DFT-r2SCAN gives LuTi3 (P63/mmc) a net magnetic moment of 0.00 μB/atom.
DFT-r2SCAN gives Co2 Mn1 (P4/mmm, no. 123) a net magnetic moment of 2.29 μB/atom.
DFT-HSE06 gives As2 Cs2 F10 O1 (P2₁/m, no. 11) a net magnetic moment of 0.00 μB/atom.
DFT-PBE gives Cl6 Na3 V1 (P2₁/c, no. 14) a net magnetic moment of 0.20 μB/atom.
DFT-r2SCAN predicts that Ni1 O6 Os1 Sr2 (P2₁/c, no. 14) has a net magnetic moment of 0.40 μB/atom.
DFT-PBE predicts that ordered DyOBr₀.₅Cl₀.₅ (P4/nmm, no. 129) (remark: 4f moments left out) has a net magnetic moment of 0.00 μB/atom.
DFT-r2SCAN gives As2 Co1 Mn1 Rb1 (P4/mmm, no. 123) a net magnetic moment of 0.00 μB/atom.
DFT-r2SCAN predicts that GdMn2GeSi (I4mm) has a net magnetic moment of 1.43 μB/atom. In the lab, GdMn2GeSi (alloy, tetragonal ThCr2Si2-type, I4/mmm) shows a saturation moment per atom of 0.98 μB (5 K, vibrating sample magnetometry).
DFT-r2SCAN gives Mn2Si3 (P-4c2) a net magnetic moment of 0.40 μB/atom.
DFT-r2SCAN predicts that KCuSe4 (P212121) has a net magnetic moment of 0.00 μB/atom.
r²SCAN+rVV10 gives NaGdRe₄O₁₆·4H₂O (P-4n2, no. 118) (remark: the magnetic order is undecided) a net magnetic moment of 0.21 μB/atom.
DFT-PBE predicts that Cr3 Cs1 S3 (P6₃/m, no. 176) has a net magnetic moment of 0.00 μB/atom.
r²SCAN+rVV10 gives As1 Ho3 S6 (R3, no. 146) (remark: 4f moments left out) a net magnetic moment of 0.00 μB/atom.
r²SCAN+rVV10 predicts that Ag2GaAlTe4 (I-4) has a net magnetic moment of 0.00 μB/atom.
DFT-r2SCAN gives Bi3 Lu2 Mg1 (P6₃/mcm, no. 193) a net magnetic moment of 0.00 μB/atom.
r²SCAN+rVV10 gives Bi1 Mn5 Te8 (P3m1, no. 156) a net magnetic moment of 0.00 μB/atom.